Simulation summary

formula & symmetry & case & theory & result & expt. \\
\hline
Al4AuNiSr2 & Amm2, no. 38 & - & r²SCAN & a-axis lattice constant 7.316 Å; b 4.167 Å; lattice parameter c 11.59 Å; theoretical density 5.066 g/cm³; average nearest-neighbour interatomic distance 2.644 Å; minimum distance from Al to its nearest neighbors 2.434 Å & - \\
Sn3Ag3Y3SrBa2 & Imm2, no. 44 & - & r²SCAN & a-axis lattice constant 5.499 Å; b 16.56 Å; lattice parameter c 7.779 Å; theoretical density 6.135 g/cm³; average nearest-neighbour interatomic distance 3.298 Å; minimum distance from Sr to its nearest neighbors 3.234 Å & - \\
D019 Fe3Ge & P63/mmc & spins parallel & PBEsol & a-axis lattice constant 5.058 Å; lattice parameter c 4.141 Å; theoretical density 8.695 g/cm³; average nearest-neighbour interatomic distance 2.481 Å & Fe3Ge (DO19 (Ni3Sn type), P63/mmc): a = 5.174, c = 4.222 Å (powder, X-ray diffraction) \\
MnNi5Cu6 & Immm & - & r²SCAN & a-axis lattice constant 3.541 Å; b 7.141 Å; lattice parameter c 10.63 Å; theoretical density 9.012 g/cm³; average nearest-neighbour interatomic distance 2.480 Å; minimum distance from Ni to its nearest neighbors 2.471 Å & - \\
PbBa2Te3 & P-3m1, no. 164 & biaxially strained by +1% in the (0001) plane & HSE06 & a-axis lattice constant 4.909 Å; lattice parameter c 11.77 Å; theoretical density 5.847 g/cm³; average nearest-neighbour interatomic distance 3.422 Å; minimum distance from Te to its nearest neighbors 3.344 Å; largest Te–ligand distance in the first coordination shell 3.503 Å & - \\
Ba2ZnAsBi & Cmc21 & - & PBEsol & a-axis lattice constant 4.397 Å; b 18.13 Å; lattice parameter c 8.315 Å; theoretical density 6.253 g/cm³; average nearest-neighbour interatomic distance 2.838 Å & - \\
Ti6ZrC2N5 & Cm, no. 8 & uniaxial strain ∥ [010]: -1% & r²SCAN & a-axis lattice constant 9.704 Å; b 4.272 Å; lattice parameter c 6.880 Å; theoretical density 5.559 g/cm³; average nearest-neighbour interatomic distance 2.105 Å; minimum distance from Ti to its nearest neighbors 2.069 Å & - \\
Hg4ZnSeTe4 & I-4m2 & - & r²SCAN & a-axis lattice constant 4.529 Å; lattice parameter c 32.07 Å; theoretical density 7.356 g/cm³; average nearest-neighbour interatomic distance 2.748 Å; minimum distance from Te to its nearest neighbors 2.680 Å; largest Te–ligand distance in the first coordination shell 2.838 Å & - \\
C6H16B2Cl4N2 & P-1 & - & HSE06+D3 & a-axis lattice constant 6.413 Å; b 6.937 Å; lattice parameter c 7.849 Å; theoretical density 1.556 g/cm³; average nearest-neighbour interatomic distance 1.247 Å; minimum distance from C to its nearest neighbors 1.083 Å & - \\
SiH2Br2 & C2/c & at 4 GPa & HSE06+D3 & a-axis lattice constant 12.74 Å; b 4.108 Å; lattice parameter c 14.42 Å; theoretical density 3.586 g/cm³; average nearest-neighbour interatomic distance 1.757 Å; minimum distance from Br to its nearest neighbors 2.202 Å & - \\
Cd6S5Te & C2, no. 5 & - & r²SCAN & a-axis lattice constant 13.38 Å; b 5.986 Å; lattice parameter c 8.469 Å; theoretical density 4.965 g/cm³; average nearest-neighbour interatomic distance 2.568 Å; ∠(a, c) of the conventional cell 108.4 ° & - \\
In2Sr3O6 & I4/mmm, no. 139 & biaxially strained by -0.75% in the (001) plane & r²SCAN & a-axis lattice constant 4.095 Å; lattice parameter c 20.55 Å; theoretical density 5.672 g/cm³; average nearest-neighbour interatomic distance 2.184 Å; minimum distance from O to its nearest neighbors 2.075 Å; largest O–ligand distance in the first coordination shell 2.090 Å & - \\
beta-krypton(II) fluoride & P4_2/mnm, no. 136 & at a pressure of 8 GPa & HSE06+D3 & a-axis lattice constant 4.262 Å; lattice parameter c 5.251 Å; theoretical density 4.241 g/cm³; average nearest-neighbour interatomic distance 1.853 Å; minimum distance from Kr to its nearest neighbors 1.853 Å; largest Kr–ligand distance in the first coordination shell 1.853 Å & KrF2 (P42/mnm) at ambient pressure: a = 4.585, c = 5.827 Å (193 K); KrF2 (solid) at ambient pressure: density 3.22 g/cm³ \\
PtNi3Nb8 & C2/m, no. 12 & - & r²SCAN & a-axis lattice constant 8.403 Å; b 7.162 Å; lattice parameter c 6.641 Å; theoretical density 9.758 g/cm³; average nearest-neighbour interatomic distance 2.652 Å; ∠(a, c) of the conventional cell 108.4 ° & - \\
Mn2LaSi2N & Cmmm, no. 65 & uniaxial strain ∥ [100]: +0.5% & PBEsol & a-axis lattice constant 5.611 Å; b 5.586 Å; lattice parameter c 5.321 Å; theoretical density 6.352 g/cm³; average nearest-neighbour interatomic distance 2.241 Å; minimum distance from N to its nearest neighbors 1.979 Å & - \\
CuGaSnSe4 & I-4 & -1% biaxial strain in the (001) plane & HSE06 & a-axis lattice constant 5.599 Å; lattice parameter c 11.22 Å; theoretical density 5.361 g/cm³; average nearest-neighbour interatomic distance 2.445 Å; minimum distance from Cu to its nearest neighbors 2.448 Å; largest Cu–ligand distance in the first coordination shell 2.448 Å & unstrained CuGaSnSe4 (tetragonal): density 5.49 g/cm³ (experimental) \\
Rh2PtMn & P4/mmm, no. 123 & at a pressure of 2.5 GPa & r²SCAN & a-axis lattice constant 3.828 Å; lattice parameter c 3.824 Å; theoretical density 13.51 g/cm³; average nearest-neighbour interatomic distance 2.706 Å; ⟨d⟩ from the Rh site to its 12 NNs 2.706 Å & - \\
Sn3Ag4Se8 & R-3m, no. 166 & biaxially strained by -1.6% in the (11-20) plane & r²SCAN & a-axis lattice constant 7.894 Å; lattice parameter c 20.18 Å; theoretical density 6.388 g/cm³; average nearest-neighbour interatomic distance 2.656 Å; minimum distance from Sn to its nearest neighbors 2.710 Å; largest Sn–ligand distance in the first coordination shell 2.762 Å & - \\
rutile SnO2 & P42/mnm & - & HSE06 & a-axis lattice constant 4.755 Å; lattice parameter c 3.188 Å; theoretical density 6.942 g/cm³; average nearest-neighbour interatomic distance 2.059 Å; minimum distance from O to its nearest neighbors 2.059 Å; largest O–ligand distance in the first coordination shell 2.060 Å & a = 4.74 Å, density 7 g/cm³ (cassiterite, synthetic) \\
Al6Cu3Ni2Co & Pm, no. 6 & - & PBEsol & a-axis lattice constant 6.497 Å; b 2.892 Å; lattice parameter c 8.196 Å; theoretical density 6.012 g/cm³; average nearest-neighbour interatomic distance 2.480 Å; ∠(a, c) of the conventional cell 108.5 ° & - \\
AuLuSi & P-6m2, no. 187 & uniaxial strain ∥ [0001]: +1.5% & r²SCAN & a-axis lattice constant 4.268 Å; lattice parameter c 7.313 Å; theoretical density 11.52 g/cm³; average nearest-neighbour interatomic distance 2.650 Å; minimum distance from Lu to its nearest neighbors 2.926 Å; largest Lu–ligand distance in the first coordination shell 3.656 Å & unstrained AuLuSi (P-6m2): a = 4.267 Å (single crystal, single-crystal diffractometry) \\
Sn2Fe3 & R-3m, no. 166 & uniaxial strain ∥ [0001]: +3% & PBEsol & a-axis lattice constant 5.223 Å; lattice parameter c 20.02 Å; theoretical density 8.530 g/cm³; average nearest-neighbour interatomic distance 2.564 Å; minimum distance from Sn to its nearest neighbors 2.614 Å; largest Sn–ligand distance in the first coordination shell 3.018 Å & unstrained Sn2Fe3 (rhombohedral, R-3m): a = 5.344, c = 19.845 Å \\
Al2CoRu2 & I4/mmm, no. 139 & - & r²SCAN & a-axis lattice constant 3.080 Å; lattice parameter c 14.03 Å; theoretical density 7.863 g/cm³; average nearest-neighbour interatomic distance 2.530 Å & - \\
Cd3MgSe4 & C2/m, no. 12 & - & HSE06 & a-axis lattice constant 13.22 Å; b 3.985 Å; lattice parameter c 6.903 Å; theoretical density 6.283 g/cm³; average nearest-neighbour interatomic distance 2.790 Å; ∠(a, c) of the conventional cell 100.0 ° & - \\
Cs2MnF2Cl4 & I4/mmm & - & PBEsol & a-axis lattice constant 6.839 Å; lattice parameter c 10.22 Å; theoretical density 3.478 g/cm³; average nearest-neighbour interatomic distance 2.389 Å & - \\
Zn2SnCuO4 & Imm2, no. 44 & - & rev-vdW-DF2 & a-axis lattice constant 5.542 Å; b 5.545 Å; lattice parameter c 8.225 Å; theoretical density 4.954 g/cm³; average nearest-neighbour interatomic distance 2.010 Å; minimum distance from O to its nearest neighbors 1.963 Å & - \\
HoSCl & Pmmn, no. 59 & at a pressure of 8 GPa & rev-vdW-DF2 & a-axis lattice constant 3.900 Å; b 5.073 Å; lattice parameter c 6.676 Å; theoretical density 5.845 g/cm³; average nearest-neighbour interatomic distance 2.610 Å; minimum distance from S to its nearest neighbors 2.622 Å & - \\
Ni3CoGe2 & P3m1, no. 156 & - & PBEsol & a-axis lattice constant 3.963 Å; lattice parameter c 10.01 Å; theoretical density 9.277 g/cm³; average nearest-neighbour interatomic distance 2.360 Å & - \\
RuO2 (ruthenia) & C2/m, no. 12 & biaxially strained by -0.5% in the (001) plane & r²SCAN & a-axis lattice constant 13.88 Å; b 3.083 Å; lattice parameter c 4.685 Å; theoretical density 6.629 g/cm³; average nearest-neighbour interatomic distance 1.938 Å; minimum distance from O to its nearest neighbors 1.910 Å & unstrained RuO2 (rutile, P42/mnm): density 7.2 g/cm³ (directly measured density) \\
Sn5SSe3Te & I4mm, no. 107 & at a pressure of 0.5 GPa & r²SCAN & a-axis lattice constant 4.275 Å; lattice parameter c 30.62 Å; theoretical density 5.878 g/cm³; average nearest-neighbour interatomic distance 2.824 Å; minimum distance from Sn to its nearest neighbors 2.673 Å; largest Sn–ligand distance in the first coordination shell 3.608 Å & - \\
HfSe & P6_3/mmc, no. 194 & - & PBEsol & a-axis lattice constant 3.410 Å; lattice parameter c 7.393 Å; theoretical density 11.48 g/cm³; average nearest-neighbour interatomic distance 2.701 Å & - \\
Pt2TiS2Se4 & P3m1, no. 156 & - & r2SCAN+D3(BJ) & a-axis lattice constant 3.619 Å; lattice parameter c 16.42 Å; theoretical density 7.294 g/cm³; average nearest-neighbour interatomic distance 2.473 Å; minimum distance from Se to its nearest neighbors 2.484 Å; largest Se–ligand distance in the first coordination shell 2.590 Å & - \\